{"formula": "Mg1 O5 Zn4", "sg": "Imm2", "xc": "GGA-PBEsol", "calculated band gap [eV]": 0.99, "observed": "Mg0.2Zn0.8O (wurtzite, P63mc): band gap = 3.58 eV (film, 300 K, UV-Vis transmittance and reflectance)"}
{"formula": "Ge3C", "sg": "P3m1", "xc": "LDA", "density of states within about 0.2 eV of the Fermi level [states/eV per atom]": 0.152}
{"formula": "Ni2PdSn", "sg": "F-43m", "xc": "GGA-PBE", "formation energy [eV/atom]": -0.19}
{"formula": "hexagonal sodium antimonide", "case": "+3% [1-100] uniaxial strain, lateral dimensions fixed", "xc": "PET-OMat-S (machine-learned potential)", "remark": "without LO-TO splitting", "highest zone-center phonon [cm-1]": 189}
{"formula": "Ge3 N8 Si3", "sg": "C2", "case": "+2.25% biaxial strain in (010), no Poisson relaxation", "xc": "HSE06@PBE", "calculated smallest direct gap [eV]": 3.676}
{"formula": "In1 N5 Sc4", "sg": "C2/m", "xc": "GGA-PBE", "formation energy [eV/atom]": -1.43}
{"formula": "C2 Pb2 Si1", "sg": "R3m", "xc": "PET-MAD-S 1.6 (machine-learned potential)", "remark": "doubtful: it relaxed to a cell whose proportions differ from the given one's by over 8%", "lowest optical phonon at the zone centre (negative if imaginary) [cm⁻¹]": -379.2}
{"formula": "As1 In2 P1", "sg": "Pm", "xc": "GFN1-xTB (tight binding)", "remark": "without LO-TO splitting", "highest zone-center phonon [cm-1]": 335}